Simulation summary

Within DFT-r2SCAN, trigonal Ca₂BaCs₃H₉ in #164 is found to have a V/N of 21.8 Å^3/atom.
Within DFT-r2SCAN, tetragonal Zn₉Pt₂La in #141 is found to have a V/N of 16.1 Å^3/atom.
monoclinic FeMnSi₂ in #4 was studied in DFT-r2SCAN, where its V/N equals 11.3 Å^3/atom.
Within DFT-r2SCAN, triclinic K₃TlI₆O₁₈ in #2 is found to have a V/N of 17.1 Å^3/atom.
Within DFT-r2SCAN, VSn2 in I4/mcm is found to have a V/N of 20.9 Å^3/atom. As measured, VSn2 (Fddd) has a volume of 20.24 Å³/atom (diffraction).
Within DFT-r2SCAN, orthorhombic RhZr₂Hf in #63 is found to have a V/N of 20.6 Å^3/atom.
tetragonal Zn₂Pd₉Mn in #123 was studied in DFT-r2SCAN, where its V/N equals 14.6 Å^3/atom.
Within r2SCAN+U, tetragonal HfCuF₆ in #139 is found to have a V/N of 16.1 Å^3/atom.
Within DFT-r2SCAN, cubic SnPt₄La in #216 is found to have a V/N of 19.1 Å^3/atom.
Within DFT-r2SCAN, cubic Ga₅Tb₃O₁₂ in #230 is found to have a V/N of 11.6 Å^3/atom.
Within DFT-r2SCAN, tetragonal Ru₂CoMgC in #123 is found to have a V/N of 12.4 Å^3/atom.
Within DFT-r2SCAN, LaIn4 in Imma is found to have a V/N of 26.7 Å^3/atom.
Within DFT-r2SCAN, monoclinic CrCdO₄ in #12 is found to have a V/N of 14.6 Å^3/atom. Experimentally, CrCdO4 (C2/m) has a volume of 14.51 Å³/atom (diffraction).
Within r2SCAN+rVV10, trigonal PuLiRbCl₆ in #163 is found to have a V/N of 30.7 Å^3/atom.
Within r2SCAN+U, trigonal NpInLiBr₆ in #163 is found to have a V/N of 34.8 Å^3/atom.
CrCo2GaC in P4/mmm was studied in DFT-r2SCAN, where its V/N equals 10.8 Å^3/atom.
cubic Ca₄SbTe₃ in #221 was studied in r2SCAN+rVV10, where its V/N equals 32.0 Å^3/atom.
Within DFT-r2SCAN, YCu10Zn2 in Fmmm is found to have a V/N of 13.2 Å^3/atom.
FeAsSe in P21 was studied in DFT-r2SCAN, where its V/N equals 15.8 Å^3/atom.
Within DFT-r2SCAN, tetragonal Ga₅HfSc₄ in #123 is found to have a V/N of 18.4 Å^3/atom.
monoclinic RuCs₄O₄ in #12 was studied in r2SCAN+rVV10, where its V/N equals 23.8 Å^3/atom.
Within r2SCAN+U+rVV10, orthorhombic VBr₂Cl in #63 is found to have a V/N of 26.9 Å^3/atom.
hexagonal ordered MnSb₀.₂₅As₀.₇₅ in #187 was studied in DFT-r2SCAN, where its V/N equals 18.5 Å^3/atom.
orthorhombic Tl₃HBr₄ in #31 was studied in r2SCAN+rVV10, where its V/N equals 30.5 Å^3/atom.
Within r2SCAN+rVV10, triclinic C₂₀H₁₄CdO₁₀ in #2 is found to have a V/N of 9.5 Å^3/atom. In experiments on C20H14CdO10 (P-1), the volume is 9.88 Å³/atom (110 K, diffraction).
Within DFT-r2SCAN, monoclinic Ir₃RuMn in #12 is found to have a V/N of 13.9 Å^3/atom.
monoclinic MgPb₂Na₂O₆ in #12 was studied in DFT-r2SCAN, where its V/N equals 13.7 Å^3/atom.
Within r2SCAN+U+rVV10, trigonal W₃FrCl₉ in #147 is found to have a V/N of 25.5 Å^3/atom.
Within DFT-r2SCAN, ScMg8Pt6 in R-3 is found to have a V/N of 18.6 Å^3/atom.
Within r2SCAN+rVV10, Ba2PdGa in R3m is found to have a V/N of 38.1 Å^3/atom.
Within DFT-r2SCAN, tetragonal MnRh₂Si in #123 is found to have a V/N of 13.3 Å^3/atom.
Within r2SCAN+rVV10, monoclinic ScCuRbSe₃ in #11 is found to have a V/N of 25.9 Å^3/atom.